Simulation summary

crystal & symmetry & experiment & method & average volume per atom [Å³/atom] \\
\hline
orthorhombic AlGaSiO$_{5}$ & Cmc2$_{1}$ & - & DFT-PBEsol & 10 \\
cubic HfZrIr$_{6}$B & F$\bar{4}$3m & - & mBEEF & 14 \\
rhombohedral CoNi$_{3}$Cu$_{4}$ & R3m & - & EAM (force field) & 11 \\
hexagonal Ti$_{4}$SbN$_{2}$S & P$\bar{6}$m2 & - & DFT-PBEsol & 13 \\
SrHOI & Pnma & - & DFT-PBEsol & 21 \\
Co2Pt2Ni4Si3Ge & I4mm & - & DFT-PBEsol & 12 \\
hexagonal Sc$_{3}$PtGa$_{2}$Al$_{3}$ & P$\bar{6}$2m & - & DFT-r2SCAN & 18 \\
triclinic NbSn$_{2}$PtTe$_{2}$Se$_{6}$ & P$\bar{1}$ & - & r2SCAN+D3(BJ) & 26 \\
triclinic CsHIF$_{7}$ & P$\bar{1}$ & volume = 16.32 Å³/atom (120 K, diffraction) & DFT-r2SCAN & 17 \\
orthorhombic PbCd$_{3}$Se$_{2}$TeS & Fmm2 & - & DFT-HSE06 & 32 \\
tetragonal Ba$_{4}$CuAgAu$_{8}$Sb$_{6}$ & I$\bar{4}$2m & - & MACE-MPA-0 (machine-learned potential) & 26 \\
β-As$_{2}$Te$_{3}$ & - & As2Te3 (C2/m): volume = 28.25 Å³/atom (diffraction) & DFT (LDA) & 27 \\
hexagonal SnGe & P6$_{3}$/mmc & - & DFT-r2SCAN & 29 \\
monoclinic CoPt$_{3}$Ni$_{3}$ & Cm & - & SevenNet-0 (machine-learned potential) & 13 \\
cubic NpP & Pm$\bar{3}$m & - & MACE-MPA-0 (machine-learned potential) & 19 \\
orthorhombic BaCaCdAsBi & Cmc2$_{1}$ & - & SevenNet-0 (machine-learned potential) & 33 \\
rhombohedral Sc$_{4}$Au$_{2}$CuGa & R$\bar{3}$m & - & PET-OMat-S (machine-learned potential) & 19 \\
tetragonal Ba$_{2}$Ti$_{2}$O$_{5}$ & P4/mmm & - & DFT-PBEsol & 14 \\
Sc2Mn2PbSi & Imma & - & DFT-r2SCAN & 20 \\
tetragonal KHg$_{4}$Bi$_{2}$As & P4/mmm & - & DFT-PBEsol & 29 \\
tetragonal Au$_{4}$Al$_{3}$ & I4/mmm & - & r2SCAN+SOC & 16 \\
NiPt3Si4Ge4 & P4/mmm & - & DFT-r2SCAN & 16 \\
ScCoC2 & P4/nmm & - & DFT-r2SCAN & 10 \\
monoclinic CsSnCl$_{3}$ & P2$_{1}$/c & volume = 34.30 Å³/atom (diffraction) & DFT-PBEsol & 34 \\
cubic RbKMnF$_{6}$ & F$\bar{4}$3m & - & SevenNet-l3i5+D3(BJ) (machine-learned potential) & 17 \\
orthorhombic FeCo$_{2}$B$_{4}$ & Immm & - & PET-OMat-S (machine-learned potential) & 8 \\
monoclinic Co$_{3}$NiSe$_{4}$S$_{4}$ & C2/m & - & rVV10 & 17 \\
In2AsSb & I-42d & - & CAM-B3LYP & 31 \\
Fr4RbBr5 & Immm & - & DFT-PBEsol & 48 \\
K2AcBiTe4 & P2/m & - & SCAN & 39 \\
rhombohedral TiCu$_{3}$Ni$_{2}$ & R3m & - & DFT (LDA) & 12 \\
monoclinic SnGeSTe & Pm & - & r2SCAN+rVV10 & 27 \\